SnSe (space group P-6m2) / MS1 / volume per atom 27.1 Å³/atom [experimental value: SnSe (Fm-3m): volume = 27.27 Å³/atom (diffraction)]